Computed values

PET-OMat-S (machine-learned potential) run on BiRuTa (space group F-43m) finished: minimum optical phonon frequency ω_min at the Γ point (imaginary modes negative) = 126.7 cm^-1, directionally averaged lattice thermal conductivity κL at room temperature = 8.919 W m⁻¹ K⁻¹, isotropic average of the lattice thermal conductivity tensor at room temperature in the absence of isotopic disorder = 8.980 W m⁻¹ K⁻¹
PBEsol+DMFT run on ordered Mn2Ga0.5Al0.5 (space group Cmmm), -3.6% biaxial strain in the (001) plane finished: largest paramagnetic-state d-shell local moment at long times = 0.358 Bohr magnetons, max. instantaneous d moment = 1.977 Bohr magnetons, quasiparticle mass renormalisation = 1.467
hybrid DFT (HSE06) run on NZr3 (space group P6322) finished: minimum optical phonon frequency ω_min at the Γ point (imaginary modes negative) = 112.4 cm^-1
DFT-PBEsol run on OPtSc3 (space group Pm-3m) finished: minimum optical phonon frequency ω_min at the Γ point (imaginary modes negative) = 92.06 cm^-1
DFT (r2SCAN) run on Mg2PbS4Sn (space group P2/m) finished: hole effective mass mh* harmonically averaged over directions = 0.342 m0
DFT-PBEsol run on Ti2PtAl3 (space group R-3m) (remark: without LO-TO splitting) finished: highest phonon wavenumber at q = 0 (without LO–TO splitting) = 543 cm^-1
hybrid DFT (HSE06) run on ordered Hf0.75Ti0.25O2 (space group C2/m), -2.4% biaxial strain in the (001) plane, other dimensions held finished: calculated lowest direct bandgap = 4.467 eV
PET-MAD-S 1.6 (machine-learned potential) run on BiIn4Sb3 (space group Amm2) finished: minimum optical phonon frequency ω_min at the Γ point (imaginary modes negative) = 32.25 cm^-1
hybrid DFT (HSE06) run on rock-salt indium nitride (remark: without LO-TO splitting) finished: highest phonon wavenumber at q = 0 (without LO–TO splitting) = 280 cm^-1; vs experiment: InN (F-43m): highest zone-centre phonon = 457 cm⁻¹ (film, Raman scattering)
DFT (LDA) run on Ag2HgO4Si (space group Pmn21) (remark: doubtful: it includes the strain energy of another functional's geometry) finished: enthalpy of formation = -1.29 eV/atom
Stillinger-Weber (force field) run on Cd4Hg2S3Se2Te (space group Cm), -3.6% biaxial strain in the (001) plane, other dimensions held finished: strain energy = 31.48 meV per atom, half-trace of the in-plane stress tensor (compression negative) = -5.551 GPa
PET-OMAD-S (machine-learned potential) run on Al5AsNP3 (space group Imm2) finished: bulk modulus K = 92 GPa